Computed values

MgHfF6 (Fm-3m) / DFT-PBEsol / frequency of the lowest Γ-point optical mode (negative values denote imaginary frequencies): 30.01 cm^-1 / mean clamped-ion dielectric constant: 1.984 / n_avg (long-wavelength limit, mean over directions): 1.409 / signed birefringence (nε − nω): 0.000
In₂LiPS₂ (I-4m2) / DFT-PBEsol / frequency of the lowest Γ-point optical mode (negative values denote imaginary frequencies): 58.63 cm^-1 / lattice thermal conductivity (κxx + κyy + κzz)/3 at 300 K: 14.49 W/mK / in-plane (⊥ c) lattice thermal conductivity at 300 K: 18.34 W/mK / mean κ_lat of the monoisotopic crystal at T = 300 K: 14.58 W/mK
potassium scandium hafnium oxide KScHf₂O₆ (Imm2) / DFT-PBEsol / frequency of the lowest Γ-point optical mode (negative values denote imaginary frequencies): -71.90 cm^-1 / mean clamped-ion dielectric constant: 4.639 / n_avg (long-wavelength limit, mean over directions): 2.154
GaAl3AsSb3 (Amm2), at 4 GPa / DFT-r2SCAN / frequency of the lowest Γ-point optical mode (negative values denote imaginary frequencies): 45.03 cm^-1
Bi₂LaO₄Br (P4/mmm), [100] axis strained uniaxially by -0.8% / r²SCAN+D3(BJ)-ATM / frequency of the lowest Γ-point optical mode (negative values denote imaginary frequencies): 54.02 cm^-1 / mean clamped-ion dielectric constant: 5.498 / n_avg (long-wavelength limit, mean over directions): 2.345
ZrPd2In (P63/mmc) / DFT-PBEsol / frequency of the lowest Γ-point optical mode (negative values denote imaginary frequencies): 58.56 cm^-1 / ρph(300 K) in the ab plane: 21.04 micro-ohm cm / ρc (phonon-limited, 300 K): 28.40 micro-ohm cm / electron-phonon coupling parameter: 0.398 / mean free path le of conduction electrons at 300 K: 5.500 nm [experiment: ZrPd2In (Fm-3m): electron–phonon coupling constant = 0.56 (polycrystal, by McMillan's formula, McMillan formula)]
KAuO (I4/mmm) / DFT-PBEsol / frequency of the lowest Γ-point optical mode (negative values denote imaginary frequencies): 36.72 cm^-1 / mean clamped-ion dielectric constant: 4.160 / n_avg (long-wavelength limit, mean over directions): 2.040
WTa₂SiC₄ (P3m1) / MACE-MPA-0 (machine-learned potential) / frequency of the lowest Γ-point optical mode (negative values denote imaginary frequencies): 49.02 cm^-1
Sr2CdP2 (Cmc21) / PET-MAD-S 1.6 (machine-learned potential) / frequency of the lowest Γ-point optical mode (negative values denote imaginary frequencies): 73.05 cm^-1
InAl2CNO (R-3m) / DFT-r2SCAN / frequency of the lowest Γ-point optical mode (negative values denote imaginary frequencies): 70.26 cm^-1
Al4NAs3 (Amm2), +2% biaxial strain in the (010) plane / DFT-r2SCAN / frequency of the lowest Γ-point optical mode (negative values denote imaginary frequencies): -131.6 cm^-1
SnSeTe (P-3m1), +3% (0001) biaxial strain, out-of-plane dimension fixed / rVV10 / frequency of the lowest Γ-point optical mode (negative values denote imaginary frequencies): 21.83 cm^-1
gallium aluminum nitride Ga₄AlN₅ (I-4) / HISS / frequency of the lowest Γ-point optical mode (negative values denote imaginary frequencies): 210.5 cm^-1
PtSn₃S₆Se₂ (P3m1) / r²SCAN+D3(BJ) / frequency of the lowest Γ-point optical mode (negative values denote imaginary frequencies): 16.42 cm^-1
delafossite CoPdO₂, [1-100] axis strained uniaxially by +0.75% / MACE-MPA-0 (machine-learned potential) / frequency of the lowest Γ-point optical mode (negative values denote imaginary frequencies): 92.10 cm^-1
defect chalcopyrite manganese selenogallate / B3LYP / frequency of the lowest Γ-point optical mode (negative values denote imaginary frequencies): 76.82 cm^-1
Nb₈Ag intermetallic (I4/mmm), -1% (001) biaxial strain / DFT-PBEsol / frequency of the lowest Γ-point optical mode (negative values denote imaginary frequencies): 111.2 cm^-1
wurtzite CdSe (P63mc) / DFT-PBEsol / frequency of the lowest Γ-point optical mode (negative values denote imaginary frequencies): 29.81 cm^-1 / lattice thermal conductivity (κxx + κyy + κzz)/3 at 300 K: 7.525 W/mK / in-plane (⊥ c) lattice thermal conductivity at 300 K: 7.212 W/mK / κL,c(300 K): 8.151 W/mK / mean κ_lat of the monoisotopic crystal at T = 300 K: 7.721 W/mK [experiment: thermal conductivity = 0.063 W/(cm K) (300 K), thermal conductivity = 6.2 W/(m K) (hexagonal, point group 6mm, single crystal, in the basal plane, 293 K), thermal conductivity = 6.9 W/(m K) (hexagonal, single crystal, along c)]
WMo₂ intermetallic (Fmmm), fixed NbMo₂ cell / DFT-PBEsol / frequency of the lowest Γ-point optical mode (negative values denote imaginary frequencies): 128.1 cm^-1
WMo₄ intermetallic (C2/m) / DFT-r2SCAN / frequency of the lowest Γ-point optical mode (negative values denote imaginary frequencies): 144.7 cm^-1
Ga₂AgAsS₂ (I-4m2), at p = 1 GPa / DFT-HSE06 / frequency of the lowest Γ-point optical mode (negative values denote imaginary frequencies): 47.07 cm^-1
BSi₂P (I-42d), at p = 4 GPa / PET-MAD-S 1.6 (machine-learned potential) / frequency of the lowest Γ-point optical mode (negative values denote imaginary frequencies): 212.5 cm^-1
Ge₆SiC (P3m1) / PET-OMAD-S (machine-learned potential) / frequency of the lowest Γ-point optical mode (negative values denote imaginary frequencies): 48.26 cm^-1
sodium yttrium indium bromide NaYIn₂Br₆ (R3) / DFT-r2SCAN / frequency of the lowest Γ-point optical mode (negative values denote imaginary frequencies): 29.20 cm^-1 / mean clamped-ion dielectric constant: 3.708 / n_avg (long-wavelength limit, mean over directions): 1.925 / signed birefringence (nε − nω): -0.034
Ca₃As₂P (P-62m), [0001] axis strained uniaxially by -1.5% / DFT-r2SCAN / frequency of the lowest Γ-point optical mode (negative values denote imaginary frequencies): 93.88 cm^-1
magnesium cadmium oxide MgCd₄O₅ (I-4), uniaxial strain ∥ [001]: -2.25%, transverse dimensions constant / DFT-HSE06 / frequency of the lowest Γ-point optical mode (negative values denote imaginary frequencies): 85.14 cm^-1
HgPb₂SeTe₂ (P1) / DFT-r2SCAN / frequency of the lowest Γ-point optical mode (negative values denote imaginary frequencies): 28.22 cm^-1
Hf6CO2 (P-31m) / DFT-PBEsol / frequency of the lowest Γ-point optical mode (negative values denote imaginary frequencies): 88.79 cm^-1 / ρph(300 K) in the ab plane: 113.9 micro-ohm cm / ρc (phonon-limited, 300 K): 119.7 micro-ohm cm / electron-phonon coupling parameter: 0.764 / mean free path le of conduction electrons at 300 K: 1.867 nm
BaMgAg2V2O8 (P-3) / DFT-PBEsol / frequency of the lowest Γ-point optical mode (negative values denote imaginary frequencies): 31.82 cm^-1
HgCu₂SiSeTe₃ (Cm), [100] axis strained uniaxially by -2.4% / PET-OMAD-S (machine-learned potential) / frequency of the lowest Γ-point optical mode (negative values denote imaginary frequencies): 35.83 cm^-1
Ni₂Pt₂Al intermetallic (C2/m) / DFT-HSE06 / frequency of the lowest Γ-point optical mode (negative values denote imaginary frequencies): 89.65 cm^-1
Mg₃CuNi₂In₃ intermetallic (P-62m) / MACE-MPA-0 (machine-learned potential) / frequency of the lowest Γ-point optical mode (negative values denote imaginary frequencies): 67.91 cm^-1